C4H6CdO2S4 (C2/c): theory against experiment

### Volume
| source | value | notes |
|---|---|---|
| r2SCAN+rVV10 | 12.93 Å³/atom | calculated |
| expt. | 13.21 Å³/atom | 123 K, diffraction |